wulfenite (lead(II) molybdate) (#88), on the r2SCAN structure by HSE06 with spin-orbit coupling => calculated least direct gap 3.73 eV
CsBi3Se5 (Pnma), on the r2SCAN+rVV10 structure by HSE06 with spin-orbit coupling => calculated least direct gap 0.99 eV
alpha-copper(I) azide, on the r2SCAN structure by LAK => calculated least direct gap 1.47 eV; vs measured: band gap 4.17 eV
CsCl-type cesium auride by PBE0 => calculated least direct gap 2.59 eV
1T-zirconium(IV) sulfide (#164) by HSE06 => calculated least direct gap 2.60 eV
cubic potassium iodide (KI) (#225) by r2SCAN, corrected for spin-orbit coupling => calculated least direct gap 4.27 eV; vs measured: band gap 6.0 eV (rocksalt)
monoclinic potassium lead chloride (KPb2Cl5) (#14), on the r2SCAN+rVV10 structure by G₀W₀@r2SCAN (remark: it relaxed far from the starting structure) => calculated least direct gap 5.77 eV; vs measured: band gap 4.79 eV (monoclinic)
CsInCl3 (I4/m), on the r2SCAN+rVV10 structure by LC-ωPBE => calculated least direct gap 7.27 eV; vs measured: optical gap 3.0 eV (charge-ordered distorted double perovskite, 300 K, optical absorbance)
tetragonal Rb2Cu2TiS4 (#132) by optB88-vdW => calculated least direct gap 1.86 eV
cubic Mn5Si3O12 (#230) by LDA => calculated least direct gap 0.50 eV
iridarsenite (iridium diarsenide) by PBEsol => calculated least direct gap 0.99 eV
monoclinic arsenic(III) telluride by HSEsol => calculated least direct gap 0.82 eV; vs measured: band gap 1.0 eV (monoclinic, 0 K)
cubic strontium chloride by LDA => calculated least direct gap 5.10 eV; vs measured: band gap 7.5 eV
monoclinic NaSb (#14), on the r2SCAN+rVV10 structure by G₀W₀@PBE => calculated least direct gap 1.08 eV; vs measured: band gap 0.82 eV
CsCl-type cesium bromide (#221) by HSE06+D3 => calculated least direct gap 5.86 eV; vs measured: band gap 7.3 eV (CsCl type, mostly low-temperature values)
CsCl-type cesium iodide, on the r2SCAN+rVV10 structure by HLE17 => calculated least direct gap 5.38 eV; vs measured: band gap 6.3 eV (B2 (CsCl-type))
Ga4SnSe7 (Pc) by r2SCAN+D4 => calculated least direct gap 2.23 eV; vs measured: band gap 2.55 eV
Y3Sc2Al3O12 (Ia-3d), on the r2SCAN structure by CAM-B3LYP => calculated least direct gap 9.41 eV; vs measured: band gap 6.0 eV (garnet, 298 K)
tetragonal bismuth oxyselenide (Bi2O2Se) (#139) by HSE06+D3 => calculated least direct gap 2.33 eV
wolframite nickel(II) tungstate, on the r2SCAN+U structure by B3LYP => calculated least direct gap 4.19 eV; vs measured: NiWO4 (P2/c): smallest direct gap 3.0 eV (nanostructure, UV-Vis-NIR absorbance)
monoclinic Ag2In2GeSe6 (#9), on the r2SCAN+rVV10 structure by r2SCAN with spin-orbit coupling => calculated least direct gap 0.80 eV; vs measured: optical gap 1.59 eV (single crystal, 200 K)
InF3 (R-3c), on the r2SCAN structure by G₀W₀@r2SCAN, plus r2SCAN's shift by spin-orbit coupling => calculated least direct gap 8.58 eV; vs measured: band gap 8.2 eV
CsCuS6 (P-1) by HSE06 => calculated least direct gap 2.43 eV; vs measured: band gap 2.2 eV
rock-salt lithium bromide, on the r2SCAN structure by CAM-B3LYP => calculated least direct gap 9.17 eV; vs measured: band gap 7.6 eV (rock salt, mostly low-temperature values)